First-principles data

TiHf3O8 in Amm2
functional: PBE
remark: doubtful
mh* (harmonic average over directions): 1.576 mₑ

Ni6NdLiO8 in Pmm2
functional: PBE+U
cell volume per atom: 11.4 Å^3/atom

Cs2Rb2Cl3Br in P4mm, +1.6% biaxial strain in the (100) plane, other dimensions held
functional: PBE
frequency of the lowest Γ-point optical mode (negative values denote imaginary frequencies): 21.37 cm-1
⟨ε∞⟩: 2.673

CuAsCl4 in C2/m
functional: PBEsol0
calculated smallest valence-to-conduction band gap at the same k-point: 2.437 eV

zirconium oxysulfide (ZrOS) in P213, +2.25% equibiaxial strain in (001)
functional: PBEsol
me*: 0.96 mₑ

YReRu2Si2 in Cmmm, +2% uniaxial strain along [100]
functional: WC
remark: doubtful
electronic density of states near the Fermi level (within about 0.2 eV): 0.811 states/eV per atom

AlBN2 in P3m1, ε_[0001] = -1.2%, uniaxial
functional: CHGNet 0.3.0 (machine-learned potential)
cell volume per atom: 8.2 Å^3/atom

orthorhombic Ba2SiO4 in Pnma, at 1.5 GPa
functional: rigid-ion Morse (force field)
cell volume per atom: 16.1 Å^3/atom
measured: Ba2SiO4 (Pnma) at ambient pressure: volume 15.84 Å³/atom (diffraction)

NbMo3C2N2 in Pm
functional: PET-MAD-S 1.6 (machine-learned potential)
frequency of the lowest Γ-point optical mode (negative values denote imaginary frequencies): 147.4 cm-1

Nb2Se3Te, isolated sheet, ε_biax = +2% in plane
functional: r2SCAN
calculated energy gap: 0.00 eV

Al6CuPt2Ti3 in Imm2, +3% equibiaxial strain in (010)
functional: EAM (force field)
elastic strain energy: 7.747 meV/atom
⟨σ∥⟩ (tension positive): 2.223 GPa

AlInAsP in Pmm2
functional: PBE
a-axis length: 4.107 Å
unit-cell edge length b: 4.137 Å
unit-cell parameter c: 5.846 Å
crystallographic density Dx: 4.140 g/cc
average nearest-neighbour interatomic distance: 2.476 Å
minimum first-shell distance around As: 2.485 Å

molybdenum disulfide (MoS2), isolated sheet, uniaxial ε = +1% along the shortest lattice translation
functional: PBE+SOC
ionization energy: 5.91 eV

ZnMgSi2As4 in I-4, ε_[110] = -3.6%, uniaxial
functional: r2SCAN
cell volume per atom: 22.1 Å^3/atom

BST50 (BaSrTi2O6) in P4/mmm, ε_[001] = +0.8%, uniaxial
functional: PET-MAD-S 1.6 (machine-learned potential)
elastic strain energy: 0.600 meV/atom
uniaxial stress (tension positive): 2.004 GPa

Zn2SnMgO4 in P-42m, under an applied pressure of 12 GPa
functional: PBE
a-axis length: 4.734 Å
unit-cell parameter c: 4.558 Å
crystallographic density Dx: 5.490 g/cc
average nearest-neighbour interatomic distance: 1.992 Å
minimum first-shell distance around O: 1.953 Å
maximum first-shell bond length around oxygen: 2.198 Å